First-principles data

* Ca2ZrTiO6 (P4/mmm): MACE-MPA-0 (machine-learned potential) shear modulus (Hill average) 85.80 GPa, Young's modulus (Hill average) 220.1 GPa, elastic constant C11 280.6 GPa, elastic constant C12 139.9 GPa, elastic constant C13 89.26 GPa, elastic constant C33 322.9 GPa
* Ba2ZrTiO6 (Amm2): MS2 (remark: doubtful: it includes the strain energy of another functional's geometry) energy of formation -3.38 eV/atom
* Ba2YPaO6 (Fm-3m), at 5 GPa: DFT (r2SCAN) (remark: doubtful) hole mass (harmonic mean over directions) 0.979 m_e
* Ba2ZrSnO6 (P4/mmm): rigid-ion Morse (force field) shear modulus (Hill average) 99.11 GPa, Young's modulus (Hill average) 248.2 GPa, elastic constant C11 325.0 GPa, elastic constant C12 88.81 GPa, elastic constant C13 90.37 GPa, elastic constant C33 315.0 GPa
* CuGaS2 (Pmn2_1): DFT (PBE) energy of formation -0.52 eV/atom
* InAl3O6 (Cm), on the lattice of InGa3O6: vdW-DF2 hole mass (harmonic mean over directions) 0.977 m_e
* Hf3Cu4Ge2 (P-62m), +2.4% uniaxial strain along [11-20]: DFT (LDA) density of states within about 0.2 eV of the Fermi level 0.345 states/eV per atom, energy relative to the unstrained cell 4.764 meV/atom, uniaxial stress, positive in tension 4.102 GPa
* Hg4SeTe3 (P-43m), -1.2% uniaxial strain along [111]: SevenNet-0+D3(BJ) (machine-learned potential) (remark: without LO-TO splitting) top optical phonon 159 cm-1
* Hf2ZrO6 (P-3m1): DFT (r2SCAN) mean electron mass 1.12 m_e
* AlF3 (Pm-3m): DFT (r2SCAN) volume 11.6 Å³/atom; vs experiment: AlF3 (R-3c): volume 10.92 Å³/atom (diffraction)
* CdPbTe2 (P3m1), on the lattice of CdHgTe2: B3LYP calculated smallest direct gap 2.102 eV
* HfSSe (P2/m): PBE+D3(BJ) volume 22.9 Å³/atom